## CdZnTe2 (P3m1), neutral Te vacancy (V(Te)) (site 2 of 6), calculated in a cell of 36 atoms
optB88-vdW results
calculated widest gap in the density of states around EF: 1.008 eV
calculated highest occupied to lowest unoccupied eigenvalue gap: 1.008 eV

## NaNiSe2 (C2/c)
DFT (PBE) results
remark: doubtful: it includes the strain energy of another functional's geometry
formation enthalpy: -0.46 eV/atom

## ferroelectric lithium metaniobate (R3c)
DFT (PBEsol) results
average high-frequency dielectric constant: 5.484
polarization-averaged long-wavelength refractive index: 2.342
double refraction (ne − no): -0.036
measured: electronic permittivity 4.5 (single crystal, at 1060 nm, square of refractive index at 1.06 um), refractive index 2.29 (single crystal, at 633 nm, listed as n0), size of the birefringence 0.09 (single crystal, at 589 nm)

## Th2AlH4 (I4/mcm), neutral H vacancy (V(H)), calculated in a cell of 42 atoms
r2SCAN meta-GGA results
DOS within ~0.4 eV of EF: 0.273 states/eV per atom

## Na2ZnGeO4 (010) (C2/m), 6.1 Å thick film
DFT (PBE) results
avg. NN distance rNN: 1.971 Å
slab thickness between the outermost nuclei: 5.516 Å
shortest interatomic contact: 1.784 Å

## Ge5Si11 (Pm), Ge-site Sb (Sb(Ge)) (site 3 of 5), substitution level 1/10
DFT (PBEsol) results
lattice constant a: 6.761 Å
b lattice parameter: 3.930 Å
c lattice constant: 12.95 Å
avg. dopant–NN distance (4 neighbors): 2.584 Å
lattice volume change on a per-atom basis: 1.066 %

## PdCoO2 delafossite (11-20), 8.4 Å thick film
DFT (PBE) results
DOS within ~0.2 eV of EF: 0.463 states/eV per atom

## pyrite-type palladium diselenide, Pd-site Pt (Pt(Pd)), substitution level 1/8
DFT (PBEsol) results
DOS within ~0.4 eV of EF: 0.571 states/eV per atom

## body-centered cubic vanadium metal (110), 12.6 Å thick film
DFT (PBEsol) results
surface energy: 2.70 J/m2
measured: V (bcc, Im-3m): mean surface energy 2.5 J/m²

## RbKGeF6 (P3m1), (11-20) surface, 5.9 Å film
DFT (PBE) results
conduction band minimum below the vacuum level: 2.05 eV

## BaSr3Si4N8 (Cm)
DFT (PBEsol) results
directional harmonic mean hole mass ⟨1/mh*⟩⁻¹: 0.826 m_0
formation energy referenced to the Cmce phases of BaSiN2 and SrSiN2: 10.87 meV per atom

## SnGeSiC (Pmn21)
DFT-LDA results
calculated band-gap energy: 0.00 eV

## Ga2TeSe (R3m), 2D slab, layer count 1
DFT-LDA results
remark: doubtful
conduction band minimum below the vacuum level: 3.98 eV

## WMo (100) (Cmmm), 7.9 Å thick film
DFT (PBE) results
DOS within ~0.2 eV of EF: 1.343 states/eV per atom

## SnPtS2Se2 (Pm), Se-site P (P(Se)) (next to 1 Pt and 2 Sn), substitution level 1/8
PBE+D3(BJ) results
calculated highest occupied to lowest unoccupied eigenvalue gap: 0.000 eV

## B1 zirconium(IV) carbide (001), 14.1 Å thick film
DFT-LDA results
workfunction: 4.17 eV
measured: ZrC (Fm-3m): work function 3.8 eV

## Sb4SeSTe4, sheet
HSE06 hybrid DFT results
calculated band-gap energy: 1.16 eV

## SnOS (001) (P2_13), 5.7 Å thick film
DFT (PBE) results
ionisation energy: 6.00 eV

## Si6CSn3Ge2 (Cm)
GFN1-xTB (tight binding) results
Voigt–Reuss–Hill shear modulus: 25.76 GPa
modulus of elasticity (Hill average): 71.13 GPa
max. Γ phonon freq. (computed cell): 795.2 cm-1

## tetradymite-type Sb2SeTe2, 2D slab, 2-layer slab
r²SCAN+D3(BJ) results
ionisation energy: 4.80 eV

## RuNiGe2 (P21), (100) surface, 14.3 Å film
r²SCAN+rVV10 results
surface energy: 1.85 J/m2

## WTeO6 (10-10) (R-3), 4.4 Å thick film
DFT (PBEsol) results
ionisation energy: 8.73 eV

## cuprite (red copper oxide), (111) facet, 7.5 Å thick film
DFT (PBE) results
ionisation energy: 4.87 eV
measured: ionisation energy 5.78 eV ((111) face, 90 K, 6 eV laser photoemission)

## ditantalum pentoxide (010) (Cmmm), 6.6 Å thick film
MACE-MPA-0 (machine-learned potential) results
surface energy: 0.70 J/m2